First-principles data

At the hybrid DFT (HSE06) level, defect chalcopyrite MnGa₂Se₄ (-2.4% biaxial strain in the (001) plane) shows a computed band gap of 2.38 eV. As measured, unstrained MnGa2Se4 (defective chalcopyrite, I-4) has a band gap of 2.67 eV (single crystal, 0 K, temperature-dependent optical absorption).
According to HSEsol+SOC, CuGaGe2O6 in R3 (remark: doubtful) has a computed band gap of 1.34 eV.
At the DFT (LDA) level, InGa₅PAs₅ in Pmm2 (on the lattice of InGa5PSb5) shows a computed band gap of 0.00 eV.
At the HSEsol+SOC level, Ba2NF in R-3m (+2.4% biaxial strain in the (0001) plane) shows a computed band gap of 1.77 eV.
According to DFT (PBEsol), Hf₃Ti₃Mo₂WCu₃ in Imm2 has a computed band gap of 0.00 eV.
At the TPSS level, YAl₂ in P6/mmm shows a computed band gap of 0.00 eV. Measurements on YAl2 (Fd-3m) find a band gap of 0 eV (a metal, no gap).
According to r²SCANh, chalcopyrite InGaAs₂ has a computed band gap of 0.86 eV. Experimentally, Ga0.5In0.5As (alloy) has a band gap of 0.8 eV (polycrystal, 100 K, direct, n = 5e16 to 2.5e18 cm-3, photoconductivity).
According to hybrid DFT (HSE06), La2OS2 in Ibam has a computed band gap of 1.92 eV.
According to GW (G0W0@r²SCAN), K₂Mg₂Si₂O₇ in P3̄1m has a computed band gap of 8.27 eV.
At the hybrid DFT (HSE06) level, CaNiC in P4₂/mmc shows a computed band gap of 0.00 eV.
According to HSE06+D3(BJ), Ge₃S₄Se₂ in C2/m has a computed band gap of 0.70 eV.
According to GW (G0W0@r²SCAN), HgZn₄Te₅ in Imm2 has a computed band gap of 1.75 eV.